Within HSE, the (11-20) AuHfIn surface (space group No. 187) (9.3 Å thick) is found to have a theoretical band gap of 0.00 eV.

Within WC, the neutral Vac_{Al} defect in ordered In0.5Al0.5BN2 (space group No. 25) (32-atom supercell, referenced to the pure elements) (remark: doubtful: it includes the strain energy of another functional's geometry) is found to have a formation energy of 5.04 eV.

Within GGA-PBEsol, Ge2Hf2Ta (space group No. 127) (remark: without LO-TO splitting) is found to have a highest zone-center phonon of 280 cm-1.

Within r2SCAN-L, Sn substituting for Ta in a sheet of PtTa2Se6 (1 in 6) is found to have a density of states within about 0.4 eV of the Fermi level of 0.255 states/eV per atom.

The (10-11) facet of Gadox (Gd2O2S) (8.9 Å thick) was studied in HISS, where its theoretical band gap equals 1.17 eV. Measurements on bulk Gd2O2S (P-3m1) find an optical gap of 4.6 eV (roughly, at an unstated temperature).

the (100) Sn2SrZn2 surface (space group No. 11) (18.7 Å thick) was studied in GGA-PBEsol, where its density of states within about 0.2 eV of the Fermi level equals 0.286 states/eV per atom.

Within vdW-DF-C09, InPtZr (space group No. 216) is found to have a density of states within about 0.4 eV of the Fermi level of 1.227 states/eV per atom.

The (11-20) surface of SrCa3Cu4 (space group P3m1) (8.3 Å film) was studied in HISS, where its theoretical band gap equals 0.00 eV.

Within LDA, a thin (001)-oriented layer of BiO6Pb2Ru (around 8 Å in thickness, indices relative to the ordered structure's axes, outermost Pb exchanged for Sn) is found to have a magnetic moment of 0.22 μB/atom.

Within r2SCAN+rVV10, the (110) AgAuInY surface (space group No. 216) (4.9 Å thick) is found to have a surface energy of 1.23 J/m2.

Within r²SCAN, the (11-20) surface of Mg2Pd3Sn3 (space group P63/mcm) (7.9 Å film) (remark: doubtful) is found to have a density of states within about 0.2 eV of the Fermi level of 0.498 states/eV per atom.

the (010) Ge5Si surface (space group No. 11) (d_slab = 4.0 Å, hydrogen termination) was studied in HISS, where its ionization potential equals 5.53 eV.

As2CaCo2 (space group No. 67) was studied in GGA-PBEsol, where its lattice constant a equals 5.721 Å, its lattice constant b equals 5.725 Å and its lattice constant c equals 9.369 Å.

The neutral Vac_{Ge} defect (next to 6 Pt and 1 Ru) in Ge4NiPt4Ru (space group No. 38) (30-site supercell) was studied in optB88-vdW, where its density of states within about 0.4 eV of the Fermi level equals 0.520 states/eV per atom.

The Ta_{Ti} defect in B2O6SnTi (space group No. 148) (1 out of 4) was studied in r²SCAN (remark: doubtful: the cells may differ in a second way, such as a distortion that only some of them made, so their differences needn't come from the stated change), where its substitution energy equals 1.30 eV.

CaCu2Ge (space group No. 194) was studied in PET-MAD-S 1.6 (machine-learned potential), where its bulk modulus equals 63 GPa.

Within r²SCAN, a two-dimensional (2D) nanosheet of NiSe2 (space group No. 164) (3 layers thick) is found to have a work function of 5.21 eV.

The Al_{Zn} defect in ordered Cd0.5Zn0.5Te (space group No. 160) (1 out of 7) was studied in PET-OMat-S (machine-learned potential), where its substitution energy equals 0.49 eV.

Within GGA-PBEsol, the (110) Ga4Pt2Y3 surface (space group No. 12) (7.9 Å thick) is found to have a surface energy of 1.35 J/m2.

Within r²SCAN, the neutral Vac_{S} defect in La2OS2 (space group No. 72) (30-site supercell) is found to have a mean outward shift of the defect site's first shell of neighbours of 0.013 Å and a largest shift of a host atom of 0.184 Å.

CaMnIrO4 (space group P2/m) was studied in SevenNet-0 (machine-learned potential), where its volume equals 13.7 Å³/atom.

The (010) surface of BaSr5O6 (space group C2/m) (11.0 Å film) was studied in r²SCAN, where its electron affinity equals 1.04 eV.

TaTi (space group No. 65) was studied in SevenNet-0 (machine-learned potential), where its formation energy equals -0.02 eV/atom.

Within r2SCAN+SOC, the (100) surface of LaRhPdGa2 (space group P4/nmm) (8.7 Å film) is found to have a work function of 3.82 eV.

Within rVV10, Pt3Se7TaTe (space group No. 6) is found to have a density of states within about 0.4 eV of the Fermi level of 0.402 states/eV per atom.

Within HSEsol, a two-dimensional (2D) nanosheet of F4GeMg (space group No. 1) (2 layers thick) is found to have an electron effective mass of 1.45 m_e.

Within SG4, Pb substituting for Sn in L12 Pt3Sn (space group Pm-3m) (1 in 8) (remark: doubtful: it includes the strain energy of another functional's geometry) is found to have a substitution energy of 1.42 eV.

Within GGA-PBEsol, the neutral Vac_{In} defect (site 2 of 2) in ordered In0.75Ga0.25N (space group No. 115) (32-atom supercell, referenced to the pure elements) (remark: doubtful) is found to have a formation energy of 6.42 eV.

The neutral Bi_{Hf} defect in BiHfTi (space group No. 62) (24-site supercell) was studied in r2SCAN+SOC, where its density of states within about 0.4 eV of the Fermi level equals 0.739 states/eV per atom.

Within GGA-PBEsol, Cu substituting for Cd (site 2 of 3) in Cd2HgS3 (space group P1) (1 in 12) (remark: doubtful) is found to have a net spin moment of the cell of 0.321 μB and a largest spin moment on one atom of 0.095 μB.

Ag2Al2La (space group No. 139) was studied in HSE, where its density of states within about 0.2 eV of the Fermi level equals 0.464 states/eV per atom.

Within r²SCAN, a thin (101)-oriented layer of RuV5W4 (≈9-Å-thick layer, film plane {510} in the underlying cubic frame, outermost V exchanged for Cr) is found to have a density of states within about 0.2 eV of the Fermi level of 0.845 states/eV per atom, a spin polarisation near the Fermi level of 6.78 % and a largest spin moment on one atom of 1.169 μB.